DFT results

Within PBE, NaCl-type ytterbium monosulfide(001) (slab thickness = 8.5 Å) is found to have a vacuum work function of 2.5 eV. Within r²SCAN, the (001) surface plane of frohbergite (iron ditelluride) (slab thickness = 11.5 Å) (remark: doubtful) is found to have a vacuum work function of 4.9 eV. The (010) surface of VW3 (Cmmm) (11.1 Å film) was studied in PBEsol, where its vacuum work function equals 4.9 eV. Within PBE, CoNi₂Si₆(100) (I4/mmm) (slab thickness = 7.6 Å) is found to have a vacuum work function of 4.9 eV. Within BLYP, the (100) surface of rutile VO2 (P42/mnm) (11.4 Å film) (remark: doubtful) is found to have a vacuum work function of 5.7 eV. In the lab, VO2 (P21/c) shows a work function of 4.81 eV. Within PBEsol, the (11-20) surface of SnCd2Se2Te (P-3m1) (6.3 Å film) is found to have a vacuum work function of 4.6 eV. A 2D sheet of 2H-tantalum disulfide (number of layers: 3) was studied in PBE+D3(BJ), where its vacuum work function equals 6.0 eV. When TaS2 (P63/mmc) is measured, the work function is 5.6 eV. Ti₄CN₃(010) (C2/m) (slab thickness = 7.5 Å) was studied in PBEsol, where its vacuum work function equals 3.4 eV. nickel disulfide(001) (Pnma) (slab thickness = 5.5 Å) was studied in WC, where its vacuum work function equals 5.1 eV. The (0001) surface of Mo2P2O (R-3m) (18.6 Å film) was studied in PBE, where its vacuum work function equals 4.7 eV. WRuO₄(010) (Cmmm) (slab thickness = 3.4 Å) was studied in vdW-DF-C09, where its vacuum work function equals 5.9 eV. YInN₂(110) (P4/mmm) (slab thickness = 4.8 Å) was studied in PBEsol, where its vacuum work function equals 3.6 eV. The (100) surface of TaW (Cmmm) (9.6 Å film) was studied in PBE, where its vacuum work function equals 4.0 eV. Within LDA, Pt2Mo-type VNi₂(001) (slab thickness = 15.0 Å) is found to have a vacuum work function of 4.9 eV. Within PBE, a (0001) film of Ru (about 11 Å thick) is found to have a vacuum work function of 4.9 eV. HfTi₅N₆(100) (C2/m) (slab thickness = 9.0 Å) was studied in LDA, where its vacuum work function equals 3.5 eV. Within optB88-vdW, TiNbRu₂(110) (Fm-3m) (slab thickness = 6.6 Å) is found to have a vacuum work function of 4.3 eV. InGaS₂Te(010) (Imm2) (slab thickness = 11.2 Å) was studied in HSE06 (remark: doubtful: the cell's symmetry or starting geometry may have kept it from a lower structure), where its vacuum work function equals 5.6 eV. Within PBEsol, B27 iron monoboride(001) (slab thickness = 5.9 Å) is found to have a vacuum work function of 4.8 eV. In the lab, FeB (Pnma) shows a work function of 3.6 eV. Within PBE, gamma-molybdenum monocarbide(11-20) (slab thickness = 4.3 Å) is found to have a vacuum work function of 3.9 eV. As measured, MoC (phase not stated) has a work function of 3.8 eV. MnCoPdNi(110) (Pmm2) (slab thickness = 6.3 Å) was studied in PBE, where its vacuum work function equals 4.5 eV. Within PBE, a (10-10) film of NiCu2Al3 (about 7 Å thick ({211} on the underlying cubic axes), with In for the outermost Al) is found to have a vacuum work function of 4.3 eV. Within r²SCAN, the (100) surface of W2Mo (C2/m) (4.8 Å film) is found to have a vacuum work function of 4.0 eV. Li₂AuGa(110) (F-43m) (slab thickness = 8.7 Å) was studied in r²SCAN, where its vacuum work function equals 3.9 eV.